DFT results

We ran DFT (r2SCAN) on K3NaSn [No. 217] and found that its volumetric mass density is 1.52 g/cc, its energy above the convex hull of competing phases is 53 meV per atom, its E_coh is 1.49 eV/atom and its electronic density of states at the Fermi level N(EF) is 0.32 per eV per atom.
We ran DFT (r2SCAN) on ordered Na0.2Li0.8F [No. 71] and found that its volumetric mass density is 2.69 g/cc, its energy above the convex hull of competing phases is 38 meV per atom and its E_coh is 4.26 eV/atom.
We ran r²SCAN+U on Bi2CoMnO6 [R3] and found that its volumetric mass density is 8.66 g/cc and its energy above the convex hull of competing phases is 28 meV per atom.
When Nb2O9V4 [No. 2] is calculated with r²SCAN+U, the volumetric mass density is 5.39 g/cc and the energy above the convex hull of competing phases is 26 meV per atom.
When C4LiTa4 [No. 87] is calculated with DFT (PBEsol), the volumetric mass density is 11.90 g/cc, the energy above the convex hull of competing phases is 66 meV per atom and the electronic density of states at the Fermi level N(EF) is 0.31 per eV per atom.
We ran DFT (r2SCAN) on B4CaRe4 [No. 86] and found that its volumetric mass density is 11.95 g/cc, its energy above the convex hull of competing phases is -15 meV per atom, its E_coh is 6.68 eV/atom and its electronic density of states at the Fermi level N(EF) is 0.43 per eV per atom.
We ran r²SCAN+U on Cs4MnO4 [I-4] and found that its volumetric mass density is 4.76 g/cc.
When O8W3Zn2 [No. 186] is calculated with r²SCAN+U, the volumetric mass density is 9.31 g/cc and the energy above the convex hull of competing phases is 47 meV per atom.
We ran r²SCAN+rVV10 on Bi8Cu2LiSb [No. 164] and found that its volumetric mass density is 9.20 g/cc, its energy above the convex hull of competing phases is 49 meV per atom, its E_coh is 2.79 eV/atom and its electronic density of states at the Fermi level N(EF) is 0.165 per eV per atom.
When InAlS2 [I4/mcm] is calculated with r²SCAN+rVV10, the volumetric mass density is 3.76 g/cc, the energy above the convex hull of competing phases is 80 meV per atom and the E_coh is 4.07 eV/atom.
When HfNb4Ti2 [No. 166] is calculated with DFT (r2SCAN), the volumetric mass density is 8.34 g/cc, the energy above the convex hull of competing phases is 58 meV per atom, the E_coh is 5.86 eV/atom and the electronic density of states at the Fermi level N(EF) is 1.26 per eV per atom.
When Hf3O16V4 [No. 115] (treated as non-magnetic) is calculated with r²SCAN+U, the volumetric mass density is 5.84 g/cc.
We ran DFT (r2SCAN) on As2CaO6 [No. 162] and found that its volumetric mass density is 4.58 g/cc, its energy above the convex hull of competing phases is -79 meV per atom and its E_coh is 4.67 eV/atom.
When O10SbV3 [No. 7] is calculated with r²SCAN+rVV10, the volumetric mass density is 4.00 g/cc, the energy above the convex hull of competing phases is 15 meV per atom and the E_coh is 5.54 eV/atom.
Experiment gives BN (P63mc) a density of 3.48 g/cm³ (wurtzite, 300 K). Experiment gives BN (F-43m) a cohesive energy of 6.76 eV per atom (with the zero-point energy taken out). When w-BN [No. 186] is calculated with DFT (r2SCAN), the volumetric mass density is 3.49 g/cc, the energy above the convex hull of competing phases is 78 meV per atom and the E_coh is 6.79 eV/atom.
When Al3Ge2Os2Re [No. 123] is calculated with DFT (r2SCAN), the volumetric mass density is 11.80 g/cc, the E_coh is 5.64 eV/atom and the electronic density of states at the Fermi level N(EF) is 0.07 per eV per atom.
We ran r²SCAN+U on MgO3V [No. 2] and found that its volumetric mass density is 4.09 g/cc and its energy above the convex hull of competing phases is 21 meV per atom.
In experiments on GeSe (Pnma), the density is 5.6 g/cm³. When GeSe [No. 26] (treated as non-magnetic) is calculated with optB86b-vdW, the volumetric mass density is 5.28 g/cc.
We ran r²SCAN+U on F6FeZn2 [No. 12] and found that its volumetric mass density is 4.54 g/cc and its energy above the convex hull of competing phases is 35 meV per atom.
We ran DFT (r2SCAN) on AgBaHSe [No. 129] and found that its volumetric mass density is 6.03 g/cc, its energy above the convex hull of competing phases is 241 meV per atom and its E_coh is 3.40 eV/atom.
Experimentally, Li2Si (C2/m) has a density of 1.364 g/cm³. When Li2Si [No. 166] is calculated with DFT (r2SCAN), the volumetric mass density is 1.38 g/cc, the energy above the convex hull of competing phases is 37 meV per atom, the E_coh is 2.84 eV/atom and the electronic density of states at the Fermi level N(EF) is 0.17 per eV per atom.
When FeP8Ru [No. 2] is calculated with DFT (r2SCAN), the volumetric mass density is 4.51 g/cc and the E_coh is 4.20 eV/atom.
When NiPt7Si8 [No. 6] is calculated with DFT (r2SCAN), the volumetric mass density is 11.64 g/cc, the energy above the convex hull of competing phases is 4 meV per atom, the E_coh is 5.77 eV/atom and the electronic density of states at the Fermi level N(EF) is 0.24 per eV per atom.
We ran DFT (r2SCAN) on CaGe2Re2 [No. 139] and found that its volumetric mass density is 10.20 g/cc, its energy above the convex hull of competing phases is 220 meV per atom, its E_coh is 5.10 eV/atom and its electronic density of states at the Fermi level N(EF) is 0.65 per eV per atom.